Simulation summary

crystal & space group & system & method & remark & result & experimental value \\
\hline
GeSSe & - & sheet & DFT (r2SCAN) & doubtful & E$_{vac}$ − E$_{VBM}$ 5.99 eV & - \\
ordered Ge$_{1.5}$Si$_{1.5}$N$_{4}$ & C2 & - & LAK & - & calculated bandgap energy 3.70 eV & - \\
In$_{2}$GaAl$_{3}$P$_{6}$ & P$\bar{4}$m2 & (110) in-plane biaxial strain of -1% & GFN1-xTB (tight binding) & - & volume 22.8 Å^3/atom & - \\
Zn3STe2 & I4/mmm & - & PET-MAD-S 1.6 (machine-learned potential) & - & polycrystalline shear modulus in the Voigt-Reuss-Hill approximation 26.30 GPa; Hill Young's modulus E$_{H}$ 65.43 GPa; elastic tensor component C$_{11}$ 99.35 GPa; elastic tensor component C$_{12}$ 30.35 GPa; elastic tensor component C$_{13}$ 28.88 GPa; elastic tensor component C$_{33}$ 42.42 GPa & - \\
ordered MoSe$_{0.25}$Te$_{1.75}$ & Pm & -0.5% uniaxial strain parallel to [100] & PBE+D3(BJ) & - & volume 23.6 Å^3/atom & - \\
In$_{2}$Al$_{5}$BN$_{8}$ & P3m1 & pressure: 4.5 GPa & HSE06@PBE & - & calculated direct gap E$_{g}$,dir 2.131 eV & - \\
NaBaCeAsO6 & F-43m & - & DFT (PBEsol) & - & volume 13.5 Å^3/atom & - \\
h-BN & P63/mmc & +1.5% biaxial strain in the (0001) plane, other dimensions held & LDA (VWN) & - & calculated direct gap E$_{g}$,dir 3.271 eV & BN (hexagonal (layered), P63/mmc): smallest direct gap 6.42 eV (film, 300 K, photocurrent excitation spectroscopy) \\